First-principles data

Task: estimate the DFT-r2SCAN result for the (101) surface of HfO2 in P42/nmc (11.9 Å film).
Answer: ionization potential (IP) 7.09 eV

Task: estimate the PBE+D3 result for a (10-10) slab of wurtzite gallium(III) phosphide (13.3 Å thin film).
Answer: ionization potential (IP) 5.04 eV
In experiments on GaP (F-43m), the ionisation energy is 5.86 eV.

Task: estimate the LAK result for a (100) slab of tetragonal strontium lanthanum gallate in I4mm, #107 (7.7 Å thin film).
Answer: ionization potential (IP) 4.83 eV

Task: estimate the PBE0@PBE result for a (110)-oriented slab of indium(III) phosphide (ca. 8 Å thick, outermost phosphorus exchanged for arsenic).
Answer: ionization potential (IP) 5.65 eV

Task: estimate the DFT-PBE result for an atomically thin sheet of orthorhombic germanium monosulfide (1-layer slab).
Answer: ionization potential (IP) 4.89 eV
Experiment gives GeS (orthorhombic (GeS-type, Pnma)) an ionisation energy of 5.7 eV (photoemission).

Q: What does DFT-PBE give for a (11-20) slab of rhombohedral Hg2 S1 Te1 in R3m, #160 (6.5 Å thin film)?
A: The ionization potential (IP) is 5.26 eV.

Q: What does DFT-PBEsol give for a (11-20) slab of lonsdaleite germanium (H-passivated thin film, t = 6.0 Å)?
A: The ionization potential (IP) is 4.96 eV.

Task: estimate the optB88-vdW result for a (110) slab of tetragonal H2 K1 Na1 in P4/mmm, #123 (15.4 Å thin film).
Answer: ionization potential (IP) 3.79 eV